{"compound": "4H-ZnS", "system": "(0001) plane strained biaxially by -1.6%", "measured": "unstrained ZnS (4H, P63mc): band gap 3.85 eV", "method": "rSCAN", "calculated band gap [eV]": 2.82}
{"compound": "cadmium tin oxide CdSnO₂", "space_group": "P4/nmm", "method": "revPBE+D3", "volume [Å³ per atom]": 16.2}
{"compound": "1T-PdTe₂", "system": "uniaxial strain ∥ [11̄00]: +2%", "measured": "unstrained PdTe2 (P-3m1): volume 23.90 Å³/atom (113 K, diffraction)", "method": "DFT-PBEsol", "volume [Å³ per atom]": 24.0}
{"compound": "Re₄S₃Se₅", "space_group": "Cm", "method": "r2SCAN+rVV10", "density of states within about 0.4 eV of the Fermi level [states/eV per atom]": 0.267}
{"compound": "In4AlN5", "space_group": "R3m", "method": "PET-OMAD-S (machine-learned potential)", "lowest optical phonon at the zone centre (negative if imaginary) [cm⁻¹]": 52.76}
{"compound": "Ga₃N₂As", "space_group": "Imm2", "method": "r2SCAN+D3(BJ)", "density of states within about 0.2 eV of the Fermi level [states/eV per atom]": 0.030}
{"compound": "Sn₃GeO₈", "space_group": "C2/m", "system": "-4.5% [100] uniaxial strain, lateral dimensions fixed", "method": "DFT-PBEsol", "calculated smallest direct gap [eV]": 0.838}
{"compound": "cristobalite-type GeO₂", "space_group": "P4₁2₁2", "system": "(001) plane strained biaxially by -1.2%", "method": "DFT (LDA)", "energy relative to the unstrained cell [meV/atom]": 0.678, "mean in-plane stress, positive in tension [GPa]": -0.599}
{"compound": "VNbC", "space_group": "P2/m", "method": "PET-OMat-S (machine-learned potential)", "volume [Å³ per atom]": 12.6}
{"compound": "Bi₂O₂Se", "space_group": "I4/mmm", "system": "uniaxial strain ∥ [001]: -4.5%", "method": "PET-OMAD-S (machine-learned potential)", "lowest optical phonon at the zone centre (negative if imaginary) [cm⁻¹]": 58.68}
{"compound": "HfTiO4", "space_group": "P-4m2", "system": "on the lattice of HfZrO4", "measured": "HfTiO4 (orthorhombic, Pbcn): optical gap 3.42 eV (nanostructure, nanocrystalline sputtered film, allowed indirect transition, optical transmission)", "method": "DFT-PBE", "calculated band gap [eV]": 2.08}
{"compound": "Hf2TiNbN4", "space_group": "Imma", "system": "Imma order with 46% unlike pairs", "method": "DFT (r2SCAN)", "calculated band gap [eV]": 0.00}